Simulation summary

At the HSE06@PBE level, the (100) surface plane of zinc metastannate (ZnSnO3) (C2/m) (12.6 Å film) shows a theoretical band gap of 2.23 eV. Experiment gives bulk ZnSnO3 (R-3) a band gap of 3.7 eV (powder, optical absorption).
According to WC, ordered CdTe0.5Se0.5 (P-4m2) has a theoretical band gap of 0.28 eV.
According to HSE06, ordered CaSe0.5Te0.5 (R-3m) has a theoretical band gap of 2.42 eV.
According to revTPSS, ordered Zr0.5Ti0.5O2 (P21) has a theoretical band gap of 2.69 eV. In the lab, Zr0.5Ti0.5O2 (alloy, Pbcn) shows a band gap of 3.65 eV (diffuse reflectance at room temperature).